crystal  space group  method  remark  net spin moment [μB/atom]  measured
Os7ZnB2  P-3m1  DFT-PBE  -  0.00  -
hexagonal PbO<sub>2</sub>  #189  DFT-PBE  -  0.00  -
TbPt2Ge  Pnma  DFT-PBE  4f moments left out  0.00  -
tetragonal Cs<sub>2</sub>MgSnO<sub>4</sub>  #82  DFT-r2SCAN  -  0.00  -
Ce2NiN3  Immm  DFT-r2SCAN  -  0.00  -
ZrCo2NiB2  Cmmm  DFT-r2SCAN  the magnetic order is undecided  0.05  -
tetragonal Cs<sub>2</sub>Cu<sub>2</sub>TiS<sub>4</sub>  #132  HSEsol  -  0.00  -
cubic Na<sub>6</sub>MgSi<sub>8</sub>  #205  DFT-r2SCAN  -  0.00  -
tetragonal NaAg(CO<sub>3</sub>)<sub>2</sub>  #139  DFT-r2SCAN  -  0.00  -
K3Mo2Cl9  R3  DFT-r2SCAN  -  0.00  -
orthorhombic CuCrHfS<sub>4</sub>  #74  DFT-r2SCAN  -  0.00  -
monoclinic LiAu<sub>2</sub>As  #5  DFT-PBE  -  0.00  -
NiCoFe4O8  R3m  r2SCAN+U  -  0.79  Co0.5Ni0.5Fe2O4 (cubic spinel, Fd-3m): saturation moment per atom = 0.3471 μB (nanostructure, 10 K, vibrating sample magnetometry)
monoclinic (C<sub>4</sub>H<sub>4</sub>N<sub>2</sub>)(C<sub>2</sub>Br<sub>4</sub>)  #14  r2SCAN+rVV10  -  0.00  -
Ba4SbI5  Cmmm  r2SCAN+rVV10  -  0.00  -
ZrAl3C3  P-6m2  DFT-r2SCAN  -  0.09  -
orthorhombic GdMn<sub>2</sub>B<sub>6</sub>  #71  DFT-r2SCAN  -  0.00  -
orthorhombic PbOs<sub>2</sub>O<sub>6</sub>  #38  DFT-r2SCAN  -  0.00  -
rhombohedral LaScBr<sub>3</sub>Cl<sub>3</sub>  #146  DFT-PBE  -  0.00  -
tetragonal PdPb<sub>9</sub>  #87  DFT-r2SCAN  -  0.00  -
orthorhombic Ti<sub>3</sub>CoB<sub>2</sub>  #38  DFT-r2SCAN  -  0.14  -
rhombohedral CsBaF<sub>3</sub>  #161  DFT-HSE06  -  0.00  -
CaUF6  P21/m  r2SCAN+U  the magnetic order is undecided  0.00  -
CsAlSeI2  Immm  DFT-PBE  -  0.00  -